First-principles data

HfZrCN in P3m1, (11-20) surface, 6.4 Å film by AM05 (remark: doubtful: it includes the strain energy of another functional's geometry) => γ$_{surf}$ 3.1 J/m2
vanadium sulfide (V$_{5}$S$_{8}$) in C2/m, monoclinic by v2-sregTM => N(E) within ~0.4 eV of E$_{F}$ 0.605 states/eV per atom, spin polarization near the Fermi level 15.02 %, largest single-site spin moment (m$_{max}$) 1.578 μ_B [observed: ordered moment 1.5 μB (for V, neutron diffraction)]
CdAt2 in R-3m, neutral Cd vacancy (site 1 of 2), 24-atom cell by mBJ => total spin moment m$_{s}$ of the cell 2 μ_B, largest single-site spin moment (m$_{max}$) 0.289 μ_B
La2AgBi in P4/mmm, Cd substituting for Ag, 1 in 8 by HSEsol => N(E) within ~0.4 eV of E$_{F}$ 0.702 states/eV per atom
iridium platinum silicide (IrPtSi) in F$\bar{4}$3m, cubic, (1 1 0)-oriented surface, 11.9 Å slab by DFT (r2SCAN) => nearest-neighbor distance averaged over all atoms 2.417 Å, vertical distance between the film's topmost and bottommost nuclei 9.925 Å, closest atom–atom distance 2.378 Å
Cl$_{6}$GeMnTl$_{2}$ (10$\bar{1}$0) surface in R$\bar{3}$, rhombohedral, 8.3 Å slab by DFT (PBEsol) (remark: not the ground state) => ionization potential 5.6 eV
Mg2Al4Ti2SO11 in P1, close pair by DFT (r2SCAN) (remark: doubtful: the reference from which the result counts may be unsound) => energy change ΔE on forming the pair from isolated defects -0.806 eV
BrCoSe in Pmmn, orthorhombic by DFT (r2SCAN) (remark: doubtful: it includes the strain energy of another functional's geometry) => ΔH$_{f}$ -0.5 eV atom⁻¹
Ca2Cu4AlGe3 in P-4m2, neutral Ge vacancy (5-fold site), 30-atom cell, from the pure elements by r2SCAN+SOC (remark: doubtful: it includes the strain energy of another functional's geometry) => formation enthalpy 2.2 eV
zincblende MgTe, Br on the Te site, 1 in every 27 substituted by PBEsol+D3(BJ)-ATM (remark: doubtful) => total spin moment m$_{s}$ of the cell 0.000 μ_B, largest single-site spin moment (m$_{max}$) 0.000 μ_B
tantalum copper germanide (TaCuGe) in Pnma, orthorhombic, neutral Ta vacancy, supercell size: 24 atoms, reference: pure elements by DFT (LDA) (remark: doubtful: it includes the strain energy of another functional's geometry) => formation enthalpy 1.9 eV
scandium uranium cobalt germanide (Sc$_{3}$UCo$_{6}$Ge$_{2}$) in P3m1, trigonal by TM => N(E) within ~0.4 eV of E$_{F}$ 1.059 states/eV per atom